First-principles data

Crystal	Symmetry	System	Theory	Remark	Mean atomic volume [Å³ per atom]	measured
ScNbAs2	P-6m2	at 7.5 GPa	SevenNet-0+D3(BJ) (machine-learned potential)	-	17	-
HgCd$_{2}$STe$_{2}$	Imm2	[001] axis strained uniaxially by -0.8%	r²SCAN	-	32	-
grattarolaite (Fe3PO7)	R3m	-	PET-OMat-S (machine-learned potential)	not the ground state	12	volume 11.54 Å³/atom (diffraction)
perovskite SnSrO$_{3}$	Pnma	-	SevenNet-l3i5 (machine-learned potential)	-	14	volume 13.07 Å³/atom (diffraction)
AuCdSb	P4/nmm	-	CHGNet 0.3.0 (machine-learned potential)	-	26	-
In3AlN4	Pm	+1.5% biaxial strain in the (001) plane	GFN1-xTB (tight binding)	-	16	-
ordered CuIn$_{0.5}$Al$_{0.5}$S$_{2}$	P$\bar{3}$m1	-	GGA-PBEsol	-	20	-
Si7C3Ge4	Imm2	at 2.5 GPa	GGA-PBEsol	-	15	-
NbSSe	P$\bar{3}$m1	-	PBE+D3(BJ)	-	19	-
ZrAu$_{2}$CaSe$_{4}$	I$\bar{4}$m2	-	MACE-MPA-0 (machine-learned potential)	-	25	-
ordered Cd$_{0.5}$Hg$_{0.5}$S$_{0.5}$Te$_{0.5}$	P3m1	+1% biaxial strain parallel to (0001)	PET-OMat-S (machine-learned potential)	-	32	-
Hf2ZrSnO8	P-4m2	-	GGA-PBEsol	-	11	-
WCuKCl$_{6}$	F$\bar{4}$3m	-	GGA-PBEsol	-	24	-
rock-salt ZrN	Fm$\bar{3}$m	-	r²SCAN	-	12	volume 11.99 Å³/atom (diffraction)
pyrochlore Sn$_{2}$La$_{2}$O$_{7}$	-	-1.5% biaxial strain parallel to (001)	GGA-PBEsol	-	14	-
GaP	R$\bar{3}$m	-	PBE+D3(BJ)	-	21	GaP (F-43m): volume 20.24 Å³/atom (diffraction)
CdBe$_{3}$O$_{4}$	Pm	+1.5% biaxial strain parallel to (001)	CHGNet 0.3.0 (machine-learned potential)	-	10	-
FeInCoO$_{4}$	Imma	-	PBE+U	-	12	-
RuAs$_{4}$	P2$_{1}$/c	-1% biaxial strain parallel to (100)	GGA-PBE	-	19	-
ordered NbAs$_{0.5}$P$_{0.5}$	Imm2	[010] axis strained uniaxially by +3%	PET-OMAD-S (machine-learned potential)	-	17	-
FeMnTa$_{2}$	P4/mmm	-	MACE-MPA-0 (machine-learned potential)	-	14	-
cubic MoBaO$_{3}$	-	at a pressure of 5 GPa	PET-MAD-S 1.6 (machine-learned potential)	-	13	-
open-framework Si (Si24)	-	at a pressure of 4 GPa	GFN1-xTB (tight binding)	-	23	Si (Fd-3m) at ambient pressure: volume 20.02 Å³/atom (diffraction)
Ga4AsSb3	Amm2	+1% uniaxial strain along [010]	GGA-PBE	-	29	-
AlGaNSb	R3m	-	GGA-PBE	-	20	-
Co$_{6}$Rh$_{6}$Ho$_{2}$P$_{7}$	P$\bar{3}$	-	GGA-PBE	-	13	-
orthorhombic perovskite NbKO$_{3}$	-	-	SCAN	-	13	volume 12.94 Å³/atom (diffraction)
AgNi$_{3}$	Cmmm	-	EAM (force field)	-	13	-
ordered MoS$_{1.5}$Se$_{0.5}$	P3m1	-	GFN1-xTB (tight binding)	doubtful: it relaxed to a cell whose proportions differ from the given one's by over 8%	18	-
SiGe	Imm2	+2% biaxial strain in the (001) plane	SevenNet-0 (machine-learned potential)	-	23	-
CdK$_{2}$F$_{2}$Cl$_{2}$	I4/mmm	-	vdW-DF2	-	28	-
Mo$_{6}$W	Fmmm	-1% biaxial strain parallel to (010)	GGA-PBEsol	-	15	-